Ni<sub>3</sub>Pd<sub>5</sub>Se in No. 38, double counting: fixed, bands: r2scan, kelvin: 600 | r2SCAN+DMFT at 600 K with a fixed double counting | magnetic ions' share of the states at the poorer edge of the gap by DMFT, taken as 0 if there is no gap or a wide band sets it 0.00 %
Y<sub>3</sub>Fe<sub>4</sub>Ge<sub>2</sub>Si<sub>4</sub> in No. 65 | r²SCAN | volume 16.6 Å³ per atom
Ni<sub>2</sub>NbO<sub>5</sub> in No. 1 | r2SCAN+U (remark: the magnetic order is undecided) | largest atomic moment 1.61 μB | magnetisation 0.00 T | lead of parallel spins over the best other order -1 meV per magnetic atom
3R-CaSi<sub>2</sub> | r2SCAN+rVV10 | volume 22.2 Å³ per atom [experimental value: CaSi2 (P-3m1): volume = 22.25 Å³/atom (diffraction)]
BeB<sub>9</sub>O<sub>13</sub>(OH)<sub>3</sub> in No. 1 | r²SCAN | Debye mean of the sound speeds 7.48 km/s | highest sound speed in any direction 12.07 km/s | lowest sound speed in any direction 5.96 km/s | acoustic impedance of a polycrystal 31.5 MRayl | least lattice thermal conductivity at 300 K by Cahill's model 1.96 W/(m K)
Mg<sub>2</sub>InRuO<sub>6</sub> in No. 146 | HSE | theoretical band gap 2.70 eV
CaAs in No. 194, without spin polarization | r²SCAN | formation energy -1.28 eV per atom
tetragonal BaGeBi2 in I-42d | r2SCAN+rVV10 | volume 35.8 Å³ per atom